Simulation summary

1. InZrHf (space group No. 129): rev-vdW-DF2 density of states within about 0.2 eV of the Fermi level 0.918 states/eV per atom
2. WTiGe (space group No. 107): DFT (PBEsol) density of states within about 0.2 eV of the Fermi level 0.471 states/eV per atom, mean Fermi velocity 3.426 10⁵ m/s, shear modulus (Hill average) 103.6 GPa, Young's modulus (Hill average) 264.6 GPa, elastic constant C11 310.1 GPa, elastic constant C12 146.7 GPa
3. PtRh2Ru3 (space group No. 156): mBEEF formation energy 0.03 eV/atom
4. Mo3Ta5 (space group No. 65): DFT (PBEsol) (remark: without LO-TO splitting) highest zone-center phonon 233 cm-1
5. SnIrRuTi (space group No. 119): DFT (PBEsol) computed band gap 0.00 eV
6. Sn2PtPdS8 (space group No. 2), biaxial ε∥ = +2.4%, (100) plane: r²SCAN+D3(BJ) computed smallest direct gap 1.060 eV
7. rock-salt strontium telluride (space group No. 225): DFT (PBEsol) highest zone-centre vibration of the computed cell 128.2 cm⁻¹
8. CoAgP (space group No. 129): DFT (PBEsol) (remark: without LO-TO splitting) highest zone-center phonon 367 cm-1
9. CsLuTeSe (space group R3m): r2SCAN meta-GGA electron effective mass 0.46 m_e
10. nickel(II) oxide (NiO) (space group No. 131): r²SCAN+rVV10 volume 9.6 Å³/atom [experimental value: NiO (Fm-3m): volume 9.08 Å³/atom (diffraction)]
11. chalcopyrite zinc silicon nitride, at a pressure of 3 GPa: DFT (PBEsol) volume 10.1 Å³/atom
12. InSc2Y3N6 (space group No. 12), uniaxial strain ε = +1.2% along [010]: r2SCAN meta-GGA (remark: without LO-TO splitting) highest zone-center phonon 605 cm-1
13. In3GaAs4 (space group No. 31): r2SCAN meta-GGA density 5.501 g/cm³, mean distance to the nearest neighbour 2.526 Å, lattice constant a 8.464 Å, lattice constant b 7.320 Å, lattice constant c 6.957 Å, mean distance from the As site to its 4 nearest neighbours 2.598 Å
14. rubidium hexachlorostannate (Rb2SnCl6) (space group No. 164): PET-MAD-S 1.6 (machine-learned potential) volume 29.2 Å³/atom [experimental value: Rb2SnCl6 (Fm-3m): volume 28.94 Å³/atom (diffraction)]
15. SnMnCu2TeSe3 (space group No. 8): r2SCAN meta-GGA volume 25.0 Å³/atom
16. CaMgGa2Al (space group I-4m2): MACE-MPA-0 (machine-learned potential) volume 21.4 Å³/atom
17. H2InI3Br2 (space group No. 1): DFT-LDA (remark: doubtful: it includes the strain energy of another functional's geometry) energy of mixing from H2InI5 and H2InBr5 in the P1 structure 12.79 meV/atom
18. MoTi3Si2 (space group No. 42): MACE-MPA-0 (machine-learned potential) (remark: without LO-TO splitting) highest zone-center phonon 347 cm-1
19. CdMgTe2 (space group No. 115), biaxial ε∥ = +2.4%, (001) plane: PET-OMAD-S+D3(BJ) (machine-learned potential) volume 32.8 Å³/atom
20. AuSr2As (space group No. 166): PET-OMat-S (machine-learned potential) lowest optical phonon at the zone centre (negative if imaginary) 54.47 cm⁻¹
21. Sn6SiO8 (space group F-43m): DFT-LDA formation energy -1.84 eV/atom
22. WSnBaO6 (space group No. 149): DFT-LDA electron effective mass 0.64 m_e
23. Au5Ta (space group No. 65): MACE-MPA-0 (machine-learned potential) (remark: doubtful: it relaxed to a cell whose proportions differ from the given one's by over 8%) formation energy 0.06 eV/atom
24. Al5CoTi (space group No. 123): DFT (PBEsol) density of states within about 0.2 eV of the Fermi level 0.397 states/eV per atom
25. Al2GaScN4 (space group No. 156), at a pressure of 1.5 GPa: MS2 computed smallest direct gap 3.288 eV
26. Ba3SrAg4Se6 (space group Cm), -1.5% biaxial strain in the (100) plane, other dimensions held: r2SCAN meta-GGA mean in-plane stress, positive in tension -1.755 GPa
27. KH2PO3S (space group Cm): TPSS (remark: doubtful: it includes the strain energy of another functional's geometry) formation energy -1.48 eV/atom
28. Pb3S2Se (space group No. 63): PET-OMAD-S (machine-learned potential) volume 26.6 Å³/atom
29. Sc2N (space group P63mc): DFT (PBEsol) formation energy -1.38 eV/atom
30. BiNbZr (space group No. 139): PET-OMat-S (machine-learned potential) bulk modulus 98 GPa
31. Ag3Pd2 (space group No. 166): EAM (force field) elastic constant C44 31.75 GPa, Poisson's ratio (Hill average) 0.365, longitudinal speed of sound in a polycrystal 4.001 km/s, transverse speed of sound in a polycrystal 1.846 km/s, elastic Debye temperature 245.9 K
32. ZnAsInS4 (space group Imma): DFT (PBEsol) static dielectric constant 23.5